First-principles data

Compound & Space group & Functional & Remark & Result & experiment \\
\hline
bilayer with WTeSe on top of WSeS & - & r2SCAN+rVV10 with HSE06 band edges & - & electron barrier from the lower sheet into the upper 0.0778 eV & - \\
X2 phase yttrium orthosilicate & - & HSE06 & - & computed band gap 6.5 eV & optical gap 6.69 eV (8 K) \\
W5O12 & Aem2 & HSE06 & - & computed band gap 0.3 eV & - \\
InSb(100)/LiI(100) heterointerface & - & r2SCAN+rVV10 with HSE06 band edges & - & valence offset (film less substrate) 2.14 eV; conduction offset (film less substrate) -2.73 eV & - \\
W on amorphous SiO2 & - & r2SCAN & a learned potential made the glass & effective work function 4.24 eV; work function of the parted electrode 4.34 eV; unrelaxed work of separation 1.81 J/m² & - \\
film of AlF$_3$(0001) on CaCO$_3$(10$\bar{1}$4) & - & r2SCAN+rVV10 & - & work of separation 1.30 J/m²; shortest distance across 1.81 Å; interface dipole 3.23 eV & - \\
film of NbC(100) on BeTe(100), lattice match 2 & - & r2SCAN+rVV10 & this method failed a lab check: work of separation & work of separation 1.05 J/m² & - \\
amorphous Be$_2$La$_2$O$_5$/GaN gate stack & - & r2SCAN & a learned potential made the glass & insulator density 5.30 g/cm³; insulator's optical permittivity 3.81 & - \\